Computed values

## MoNbHf4C4N2 (space group C2, #5)
DFT (PBEsol) results
E_form: -0.91 eV atom⁻¹

## Ni2PtFe(100) surface (space group I-4m2, #119), 5.4 Å film
HSE06 hybrid DFT results
computed band-gap energy: 0.00 eV

## PdMnO4, Cl-on-O substitution (next to 2 Mn and 1 Pd) in a sheet, 1 in 24
r²SCAN+rVV10 results
remark: not the ground state; doubtful
E_vac − E_VBM: 6.45 eV

## NiY2Ge (space group P2_1/m, #11)
DFT (PBEsol) results
E_form: -0.72 eV atom⁻¹

## Zn2Au2Pd3Ni (space group Fmmm, #69)
DFT (PBEsol) results
Hill-averaged Poisson ratio: 0.366
isotropic aggregate VP: 4.335 km s⁻¹
polycrystalline shear wave velocity: 1.993 km s⁻¹
θD from the mean sound velocity: 275.1 K

## Ni8Cr (space group I4/mmm, #139), Mn-on-Ni substitution (next to 1 Cr and 11 Ni), 1 in 24
DFT (PBEsol) results
remark: doubtful
electronic DOS in a window of about ±0.4 eV centered on the Fermi energy: 1.417 states/eV per atom
DOS spin polarization near EF: -21.07 %
total spin magnetic moment of the cell: 5.638 μ_B
maximum site-projected spin moment: 2.643 μ_B

## GaHf2C (space group R3m, #160), Si-on-Ga substitution, 1 in 7
r²SCAN+SOC results
remark: doubtful: it includes the strain energy of another functional's geometry
substitution energy E_sub: 0.04 eV

## CuRhZrSi2(100) surface (space group I-4m2, #119), 3.7 Å film
SG4 results
vacuum work function: 4.12 eV

## NiPd5Fe2 (space group I4/mmm)
r2SCAN meta-GGA results
remark: doubtful: it includes the strain energy of another functional's geometry
enthalpy of mixing ΔH_mix from the Pm-3m end members Ni3Fe and Pd3Fe: 27.19 meV/atom

## NaRb2As (space group P6_3/mmc, #194)
HSE06 hybrid DFT results
computed minimum direct band gap: 0.619 eV

## AuLaSrSTe2(010) surface (space group Cmcm, #63), 21.6 Å film
DFT (PBEsol) results
conduction band minimum below the vacuum level: 2.99 eV

## red lead (Pb3O4), Lu-on-Pb substitution (3-fold site), 1 in 12
BEEF-vdW results
remark: doubtful: it includes the strain energy of another functional's geometry
substitution energy E_sub: -3.74 eV

## RhRu5 (space group C2/m, #12)
r2SCAN meta-GGA results
unit-cell parameter a: 9.739 Å
b lattice parameter: 2.702 Å
c: 12.69 Å
calculated density: 12.45 g/cm³
average nearest-neighbor distance: 2.627 Å
β angle of the conventional unit cell: 103.6 °

## zircon-type CrEuO4
DFT (PBEsol) results
cell volume per atom: 14.0 A^3/atom
experiment: volume 13.76 Å³/atom (diffraction)

## IrFe6V (space group P4/mmm, #123), neutral Fe on the vanadium site, 32-atom cell, from the pure elements
PET-OMat-S (machine-learned potential) results
E_f: 0.49 eV

## Hf2S3 (space group C2/m)
r2SCAN meta-GGA results
unit-cell parameter a: 6.212 Å
b lattice parameter: 10.74 Å
c: 6.277 Å
calculated density: 7.611 g/cm³
average nearest-neighbor distance: 2.513 Å
β angle of the conventional unit cell: 109.2 °